Al6 Ni3 Si1 [R-3m]; DFT-r2SCAN; net spin moment: 0.0 μ_B/atom
K2 Pt1 [I4/mcm]; r²SCAN+rVV10; net spin moment: 0.1 μ_B/atom
Na5AuBi2 [C2/m]; DFT-r2SCAN; net spin moment: 0.0 μ_B/atom
MgAuAl [Pnma]; DFT-r2SCAN; net spin moment: 0.0 μ_B/atom
MgCr3O4 [P-43n]; DFT-HSE06; net spin moment: 0.0 μ_B/atom
As2 Cu1 Tb1 [P4/nmm]; DFT-r2SCAN (remark: 4f moments left out); net spin moment: 0.0 μ_B/atom
FeCl2·2H2O [Immm]; r²SCAN+U+rVV10; net spin moment: 0.0 μ_B/atom; vs lab value: FeH4(ClO)2 (C2/m): saturation moment per atom = 0.4722 μB (in a saturating field, 4 K, static-field magnetization)
Cu1 O6 Pb2 Re1 [P-1]; DFT-r2SCAN; net spin moment: 0.0 μ_B/atom